Calculated properties

Within DFT-r2SCAN, Po3Se in Im-3m (remark: doubtful) is found to have an energy of mixing from Po and Se in the Pm-3m structure of 22.48 meV/atom. Within DFT-HSE06, a bismuth atom occupying an antimony lattice site in AgCu2SbSe4 in I-42m (substituted fraction x = 1/4) is found to have a density of states within about 0.4 eV of the Fermi level of 0.150 states/eV per atom. Within r2SCAN+rVV10, a (110)-oriented surface of MgNi2Ga in P4/mmm (film thickness 4.1 Å) is found to have a work function of 4.33 eV. The (100) surface of CaIrNiP2 in I-4m2 (9.9 Å film) was studied in DFT-HSE06, where its work function equals 3.99 eV. Within DFT-r2SCAN, a neutral vacancy on the selenium sublattice (site 2 of 3) in WMo3Se6Te2 in Imm2 (24-atom simulation cell, with respect to the elemental phases) (remark: doubtful: it includes the strain energy of another functional's geometry) is found to have a defect formation energy of 3.25 eV. Within DFT (LDA), BaTl2MoWO8 in R3m (remark: doubtful: it includes the strain energy of another functional's geometry) is found to have an energy of formation of -2.31 eV per atom. GaMoO4F in P4/nmm was studied in DFT-HSE06, where its volume equals 13.2 Å³ per atom. Within r2SCAN+SOC, a neutral vacancy on the rhodium sublattice (site 3 of 3) in La2Rh4InSn3 in P-4m2 (30-atom supercell) is found to have a density of states within about 0.4 eV of the Fermi level of 0.668 states/eV per atom. Within DFT-PBEsol, Ti5Al in Cmmm is found to have a volume of 16.3 Å³ per atom. Within r2SCAN+SOC, a nickel atom occupying a platinum lattice site in La2Pt6PdB in R-3m (substituted fraction x = 1/24) is found to have a density of states within about 0.4 eV of the Fermi level of 0.493 states/eV per atom. Neutral copper on the zinc site (next to 10 Cu and 4 Zn) in Cu4Zn3 in I4/mmm (35-atom supercell) was studied in DFT-PBEsol, where its density of states within about 0.4 eV of the Fermi level equals 0.277 states/eV per atom. Within DFT-HSE06, a film, in (100) orientation, of TaCo2Ni (ca. 9 Å thick, outermost cobalt exchanged for ruthenium) is found to have a net moment of 0.64 μB per atom. A niobium atom occupying a silicon lattice site in Ti3C2Si MAX phase (substituted fraction x = 1/8) was studied in DFT-PBEsol, where its density of states within about 0.4 eV of the Fermi level equals 0.356 states/eV per atom. Neutral interstitial indium in In7AlAs5Sb3 in Pm (32-atom simulation cell, with respect to the elemental phases) was studied in MACE-MPA-0 (machine-learned potential), where its defect formation energy equals 2.07 eV. Within DFT-r2SCAN, ZrNbSn in I4/mmm is found to have a volume of 21.2 Å³ per atom. Ti3TaC2N2 in R-3m was studied in rev-vdW-DF2, where its density of states within about 0.2 eV of the Fermi level equals 0.368 states/eV per atom. O substituting for F in YSeF in P4/nmm (1 in 16) was studied in DFT-HSE06, where its calculated widest gap near the Fermi level equals 1.895 eV and its calculated gap between filled and empty levels equals 0.000 eV. Within DFT-PBEsol, Nb substituting for Hf (6-fold site) in Ca4Hf4O11 in Pm (1 in 8) (remark: doubtful: two programs disagree under PBEsol) is found to have a substitution energy of 3.07 eV. ZrTaN3 in Pnma was studied in DFT-r2SCAN, where its energy of formation equals -1.47 eV per atom. Within DFT-HSE06, Ba2Pd4SbS7 in P1 (far configuration) (remark: doubtful: it includes the strain energy of another functional's geometry) is found to have an interaction energy of the pair (negative for attraction) of -1.146 eV. A (11-20)-oriented surface of LaRu in P6_3/mmc (film thickness 4.9 Å) was studied in DFT-HSE06, where its calculated band gap equals 0.00 eV. Within DFT-r2SCAN, a neutral Os vacancy in OsSi in Pm-3m (32-atom cell, Si-rich) is found to have a defect formation energy of 1.14 eV. The (010) surface of TiVO4 in Imm2 (9.4 Å film) was studied in HSEsol, where its ionization potential equals 5.65 eV. A copper atom occupying a magnesium lattice site in MgCdS2 in P-4m2 (substituted fraction x = 1/8) was studied in DFT-HSE06, where its calculated widest gap near the Fermi level equals 1.453 eV, its calculated gap between filled and empty levels equals 1.383 eV, its net spin moment of the cell equals 1 μB and its largest spin moment on one atom equals 0.573 μB. Within DFT-r2SCAN, a (110)-oriented surface of rock-salt GaN in Fm-3m (film thickness 7.5 Å) is found to have a work function of 4.79 eV. In the lab, GaN (P63mc) shows a work function of 4.1 eV. Within r2SCAN+rVV10, neutral arsenic on the aluminum site (next to 2 As and 2 Sb) in InAl3As3Sb in C2 (48-atom simulation cell, with respect to the elemental phases) (remark: doubtful: it includes the strain energy of another functional's geometry) is found to have a defect formation energy of 2.20 eV. Within rev-vdW-DF2, HfTi3S2Se4Te2 in Cm is found to have an energy of mixing from Hf2SSe2Te and Ti2SSe2Te in the Pm structure of 16.06 meV/atom. A (0001)-oriented surface of Ni3Fe in P6_3/mmc (film thickness 4.0 Å) was studied in SCAN+rVV10, where its work function equals 5.02 eV. V9Mo in C2/m was studied in DFT-PBEsol, where its density of states within about 0.4 eV of the Fermi level equals 1.459 states/eV per atom. Within DFT-r2SCAN, a gold atom occupying a silver lattice site (site 2 of 3) in Co3Ag3Cu in R3m (16.7% Au-doped) is found to have a density of states within about 0.4 eV of the Fermi level of 0.606 states/eV per atom, a spin polarisation near the Fermi level of -57.90 %, a net spin moment of the cell of 11.07 μB and a largest spin moment on one atom of 2.011 μB. Within DFT-PBEsol, tetragonal spinel ZnV2O4 (remark: not the ground state) is found to have a density of states within about 0.4 eV of the Fermi level of 0.655 states/eV per atom, a spin polarisation near the Fermi level of 70.76 % and a largest spin moment on one atom of 1.499 μB. In experiments on ZnV2O4 (I41/amd), the ordered moment is 0.65 μB (for V, 1.8 K, neutron powder diffraction). Within DFT-r2SCAN, a lanthanum atom occupying a calcium lattice site in BaSrCa2Pt in P2/m (substituted fraction x = 1/12) is found to have a substitution energy of -0.10 eV.